Computed values

| crystal | symmetry | system | expt. | functional | remark | result |
|---|---|---|---|---|---|---|
| Sn3AsO4F3 | P1 | keeping the Ge3AsO4F3 lattice | - | HSEsol | - | theoretical band gap Eg 4.1 eV |
| ordered In0.4Ga0.6As0.4Sb0.6 | R3m | -0.8% (0001) biaxial strain | - | GGA-PBEsol | - | cell volume per atom 28 Å³ per atom |
| Ir3Si2 | P-3m1 | +1% (0001) biaxial strain | - | GGA-PBEsol | - | cell volume per atom 14 Å³ per atom |
| PtSeS | Pm | Pm configuration, 50% heteroatomic pairs | - | PET-MAD-S 1.6 (machine-learned potential) | doubtful: it includes the strain energy of another functional's geometry | energy difference ΔE with respect to the P2/m arrangement having 67% dissimilar-atom pairs 3.650 meV/atom |
| CrMn2Ir3 | Amm2 | keeping the CrIr3Ru2 lattice | - | r²SCAN | - | average DOS within approximately ±0.2 eV of the Fermi level 0.977 states/eV per atom; spin polarisation near the Fermi level 36.81 %; highest spin magnetic moment among all atomic sites 3.597 Bohr magnetons |
| YAuOS | Cmme | +1% (001) biaxial strain | - | HSE | - | theoretical band gap Eg 1.2 eV |
| tantalum monocarbide (TaC) | P-62m | - | TaC (Fm-3m): volume = 11.04 Å³/atom (diffraction) | MACE-MPA-0 (machine-learned potential) | - | cell volume per atom 12 Å³ per atom |
| Nb2PtAl3 | R-3m | - | - | WC | - | theoretical band gap Eg 0.0 eV |
| CaCuZn2Se4 | I-42m | - | - | vdW-DF-C09 | doubtful: the average over energy may be far from the value at the Fermi level itself, and can even change the other way | average DOS within approximately ±0.2 eV of the Fermi level 0.968 states/eV per atom |
| Ni3Ti-type ZrPd3 | - | - | - | GGA-PBEsol | - | average DOS within approximately ±0.4 eV of the Fermi level 0.194 states/eV per atom |
| VAg3 | Pm-3m | - | - | SevenNet-0 (machine-learned potential) | - | lowest zone-center optical phonon frequency (negative if imaginary) 115.1 cm-1 |
| Ca2B2SiO7 | P-42_1m | - | - | GW (G₀W₀@PBEsol) | - | theoretical min. direct gap 8.451 eV |
| scandium(III) selenide (Sc2Se3) | Immm | - | - | r²SCAN | - | cell volume per atom 33 Å³ per atom |
| Ba3Ge4 | Cmmm | -1.5% (001) biaxial strain | - | r²SCAN | - | distance from Ba to its farthest first-shell neighbor 3.945 angstrom |
| La4PtCu2Pd | Pmm2 | - | - | r²SCAN | - | volumetric mass density 8.041 g/cm3; ⟨dNN⟩ 2.958 angstrom; a-axis length 4.000 angstrom; lattice constant b 4.615 angstrom; unit cell dimension c 11.01 angstrom; average Cu-site bond length (9 nearest neighbors) 3.056 angstrom |
| Mg2GeO4 | I-42d | +3% biaxial strain in the (001) plane | - | HSE | - | (001) out-of-plane strain -3.167 % |
| InScBrI3 | P1 | - | - | optB88-vdW | - | harmonic mean of the directional hole effective masses 1.042 m0 |
| Rb2MoOCl5 | I4mm | +2% biaxial strain parallel to (110), zero out-of-plane strain | - | r²SCAN | doubtful | electron effective mass m* 2.16 m0 |
| In4AuSb5 | R-3m | keeping the In4GaSb5 lattice | - | HSE | - | theoretical band gap Eg 0.0 eV |
| Ti2WPt3 | P3m1 | - | - | GGA-PBEsol | - | a-axis length 2.798 angstrom; unit cell dimension c 13.51 angstrom; volumetric mass density 15.68 g/cm3; ⟨dNN⟩ 2.698 angstrom; shortest center-to-vertex distance in the Ti coordination polyhedron 2.663 angstrom; distance from Ti to its farthest first-shell neighbor 2.869 angstrom |
| Ag6Bi2SC4O16 | Fd-3 | - | - | TM | - | theoretical band gap Eg 0.0 eV |
| As2STe2 | P2/m | - | - | DFT-LDA | - | E_form -0.1 eV/atom |
| C26H12S8 | P-1 | - | - | rVV10 | - | distance from S to its farthest first-shell neighbor 1.774 angstrom |
| HfFe4Pd | F-43m | - | - | r²SCAN | - | average DOS within approximately ±0.2 eV of the Fermi level 0.741 states/eV per atom; spin polarisation near the Fermi level -66.58 %; shear modulus (VRH average) 82.40 GPa; Hill Young's modulus EH 211.6 GPa; stiffness matrix element C11 258.9 GPa; stiffness matrix element C12 115.7 GPa |
| Sb3Ga3N5As | P3m1 | - | - | MS2 | - | average DOS within approximately ±0.4 eV of the Fermi level 0.213 states/eV per atom |
| B3P2As | Pmm2 | under an applied pressure of 16 GPa | - | GGA-PBEsol | doubtful | static dielectric constant 10 |
| Y2PbC | P63/mmc | - | - | MS0 | - | cell volume per atom 23 Å³ per atom |
| Mg3SnPb2As3Sb3 | Cm | - | - | HSE | - | E_form -0.2 eV/atom |
| silver zinc tin sulfide (Ag2ZnSnS4) | P-42c | - | - | PET-OMat-S (machine-learned potential) | - | cell volume per atom 24 Å³ per atom |
| Cs4RbAgO2Se | P4/mmm | - | - | SOGGA11 | - | electron effective mass m* 0.79 m0 |
| TiZnAl | P63/mmc | -2% uniaxial strain along [1-100] | - | PBEsol+DMFT | - | long-time d-shell moment in the paramagnet (maximum over sites) 0.156 Bohr magnetons; largest instantaneous d-electron local moment 1.707 Bohr magnetons; effective mass enhancement 1.193 |
| CsRb2MnO4 | I-42m | - | - | HSE | - | cell volume per atom 22 Å³ per atom |